r2SCAN+D3(BJ) run on ZrSn₃Se₈ (space group P2/m, #10), substitutional Bi impurity at the Se site (BiSe) (site 1 of 3), 1/16 substitution finished: unit cell dimension a = 5.900 Å, lattice parameter b = 7.775 Å, c = 6.908 Å, avg. dopant–NN distance (3 neighbors) = 3.028 Å, ΔV_atom/V_atom = -0.084 %
r2SCAN run on Zr5Al3 (space group I4/mcm), (101) surface, 12.0 Å film finished: surface energy per unit area = 1.77 J/m2
PBEsol run on Mg₄Cd₄S₄TeSe₃ (space group I4/mmm, #139) finished: B0 = 72 GPa
HSE06 run on Cd₂SeTe (space group Cm, #8) finished: calculated largest energy gap near the Fermi level = 1.323 eV, calculated gap between the highest occupied and lowest unoccupied levels = 1.323 eV
r2SCAN run on Nb2Ni2GeSi (space group P4mm), neutral Nb vacancy (next to 1 Ge, 4 Nb, 4 Ni and 4 Si), 24-atom cell finished: mean outward displacement of first-shell atoms from the defect site = -0.020 Å, maximum host-atom displacement Δr_max = 0.143 Å
HSE06 run on HfRh₃Ge₂ (space group P6₃/mmc, #194), (10-10) surface plane, 3.7 Å thick film finished: DOS near EF (about ±0.2 eV) = 0.557 states/eV per atom
r2SCAN run on chalcopyrite ZnSnP₂ (space group I-42d, #122) finished: unit cell dimension a = 5.650 Å, c = 11.33 Å [lab value: a = 5.65, c = 11.3 Å]
LDA run on Sr5Si4 (space group C2/m), (010) surface, 7.2 Å film finished: DOS near EF (about ±0.2 eV) = 0.648 states/eV per atom